First-principles data

Cd2Zn4S3Se3 [P3m1] by rVV10 (remark: doubtful: it includes the strain energy of another functional's geometry) → formation energy from the elements -0.7 eV per atom
Zn$_{3}$MgTe$_{4}$ [P$\bar{4}$3m], biaxial ε$_{∥}$ = +1.5%, (110) plane by PBEsol → strain-induced change in total energy 3.349 meV per atom, average in-plane stress (tensile positive) 1.216 GPa
PtV$_{5}$ [Cmmm] by PBEsol → density of states N(E) averaged over approximately E$_{F}$ ± 0.2 eV 0.851 states/eV per atom, polycrystalline shear modulus in the Voigt-Reuss-Hill approximation 80.88 GPa, E$_{VRH}$ 216.5 GPa, Poisson's ratio (Voigt–Reuss–Hill average) 0.339, polycrystalline longitudinal sound velocity 5.926 km/s, aggregate shear-wave velocity V$_{S}$ 2.928 km/s
Li$_{2}$RbCsTe$_{2}$ [P4mm] by HSE06 (remark: without LO-TO splitting) → highest Γ-point phonon frequency 313 cm⁻¹
Ca$_{2}$Ge$_{3}$O$_{8}$ [C2/m] by rigid-ion Morse (force field) → V/N 12 Å³/atom
Al$_{4}$NiY$_{3}$ [Im$\bar{3}$m] by PET-OMAD-S (machine-learned potential) (remark: doubtful: the cell and its end members may not have kept one structure) → energy of mixing ΔE$_{mix}$ (reference states: YAl and NiAl, both in space group Pm$\bar{3}$m) 282.6 meV per atom
TiNaKF$_{6}$ [P312] by DD-RSH-CAM → theoretical lowest direct bandgap 12.59 eV
In$_{3}$Au$_{3}$Pd$_{2}$ [P$\bar{6}$2m] by PBEsol → formation energy from the elements -0.3 eV per atom
CrYF$_{6}$ [R$\bar{3}$] by WC → largest local magnetic moment (spin contribution) 2.688 μ_B
rock-salt indium nitride [Fm$\bar{3}$m] by PBEsol+SOC → density of states N(E) averaged over approximately E$_{F}$ ± 0.4 eV 0.170 states/eV per atom
V$_{2}$CoS$_{6}$ [C2/m] by LDA → density of states N(E) averaged over approximately E$_{F}$ ± 0.2 eV 0.594 states/eV per atom, spin polarization P close to the Fermi level 21.82 %, largest local magnetic moment (spin contribution) 0.240 μ_B
silver tetrachloroaurate [C2/c] by SevenNet-0+D3(BJ) (machine-learned potential) → V/N 24 Å³/atom; vs observed: volume = 24.88 Å³/atom (diffraction)